Computed values

According to TPSS, In4NAs3 (space group Pmm2, #25) (keeping the In4NP3 lattice) has an electronic DOS in a window of about ±0.2 eV centered on the Fermi energy of 0.041 states/eV per atom.

At the r2SCAN meta-GGA level, Cu8RuCoPt4 (space group P2/m, #10) (remark: doubtful: it includes the strain energy of another functional's geometry) shows a ΔHf of 0.0 eV per atom.

At the SevenNet-0 (machine-learned potential) level, PbTi5Si2 (space group I4/mcm, #140) shows a mean atomic volume of 17 Å3/atom.

At the r2SCAN meta-GGA level, BeSiSb2 (space group Fdd2) shows a lattice parameter a of 8.237 Å, a unit-cell parameter b of 8.244 Å, a c-axis lattice parameter of 11.63 Å, a ρ of 4.719 g cm⁻³ and a mean distance to the closest neighbouring atom of 2.488 Å.

At the r2SCAN meta-GGA level, Zn4Au4Sr5BaAs8 (space group C2/m, #12) (1.5 GPa) shows a mean atomic volume of 24 Å3/atom.

According to PET-OMat-S (machine-learned potential), AuBi (space group P63/mmc) has a mean atomic volume of 26 Å3/atom.

According to PET-OMat-S (machine-learned potential), GaFe8Ge2 (space group Immm, #71) (remark: doubtful: it relaxed to a cell whose proportions differ from the given one's by over 8%) has a ΔHf of 0.0 eV per atom.

At the HSE06 hybrid DFT level, ScYCs2Se4 (space group P-3m1, #164) shows a ΔHf of -1.9 eV per atom.

At the MACE-MPA-0+D3(BJ) (machine-learned potential) level, Zn4InGaO7 (space group P63/mmc) shows a ΔHf of -1.7 eV per atom.

According to rVV10, C5H8O3 (space group C2/c, #15) has an electron effective mass of 3.19 m0.

At the SevenNet-0 (machine-learned potential) level, NbTi2RuN4 (space group R3m, #160) shows a mean atomic volume of 10 Å3/atom.

According to r2SCAN meta-GGA, scandium disilicide (space group Cmcm, #63) has an electronic DOS in a window of about ±0.2 eV centered on the Fermi energy of 0.361 states/eV per atom, a GH of 74.87 GPa, a polycrystalline Young's modulus (Hill) of 177.2 GPa, a ν (Hill average) of 0.183, a longitudinal wave speed cL in a polycrystal of 7.617 km/s and a S-wave velocity of the polycrystalline material of 4.744 km/s.

According to HSE06 hybrid DFT, MgZrZn (space group P4/nmm) (+4.5% shear strain between [100] and [001]) has a calculated energy gap of 0.0 eV.

According to r2SCAN meta-GGA, MoHf2SiC4 (space group P3m1, #156) has a ΔHf of -0.1 eV per atom.

According to DFT-LDA, InBiSe2 (space group Pm) has an electronic DOS in a window of about ±0.4 eV centered on the Fermi energy of 0.384 states/eV per atom.

At the HSE06 hybrid DFT level, Al7Sb5As2 (space group R3m) (at 3 GPa) shows a lattice parameter a of 4.199 Å, a c-axis lattice parameter of 72.15 Å, a ρ of 4.283 g cm⁻³, a mean distance to the closest neighbouring atom of 2.546 Å, a shortest Sb–neighbor distance in the first coordination shell of 2.598 Å and a largest Sb–ligand distance in the first coordination shell of 2.627 Å.

At the TPSS level, 2H-silver aluminate ((11-20) biaxial strain, ε = +2.4%) shows a median of the optical transition energies of 4.529 eV, an energy difference ΔE with respect to the unstrained lattice of 15.24 meV/atom and an average in-plane normal stress (+ tensile, − compressive) of 8.931 GPa.

At the mBJ level, rhodochrosite (MnCO3) (space group R-3c) shows a net spin moment of 0.0 Bohr magnetons per atom.

At the HSE06+D3(BJ) level, niobium tetrafluoride (space group I4/mmm, #139) ((001) biaxial strain, ε = +3%) shows a mean atomic volume of 14 Å3/atom.

According to GGA-PBEsol, AuNiAg2 (space group P4/mmm, #123) (4.5 GPa) (remark: doubtful: the average over energy may be far from the value at the Fermi level itself, and can even change the other way) has an electronic DOS in a window of about ±0.2 eV centered on the Fermi energy of 0.601 states/eV per atom.

At the r²SCAN+D3(BJ) level, C4H4O2 (space group P21, #4) (2 GPa) shows a mean atomic volume of 9 Å3/atom. As measured, C4H4O2 (P21) at ambient pressure has a volume of 10.46 Å³/atom (154 K, diffraction).

At the r2SCAN meta-GGA level, HMnOI (space group Pmc21) shows a lattice parameter a of 3.766 Å, a unit-cell parameter b of 6.525 Å, a c-axis lattice parameter of 11.04 Å, a ρ of 4.867 g cm⁻³, a mean distance to the closest neighbouring atom of 1.776 Å and a shortest I–neighbor distance in the first coordination shell of 2.895 Å.

At the SevenNet-0 (machine-learned potential) level, ordered ZnS0.8Te0.2 (space group I-4, #82) shows a C44 of 29.98 GPa, a ν (Hill average) of 0.340, a longitudinal wave speed cL in a polycrystal of 4.520 km/s, a S-wave velocity of the polycrystalline material of 2.228 km/s and a θD from the mean sound velocity of 266.2 K.

At the LAK level, Cd3SnSeTe3 (space group Amm2, #38) (applied [100]–[010] shear of +4.5%) shows a calculated lowest direct band-gap energy E_dir of 1.239 eV.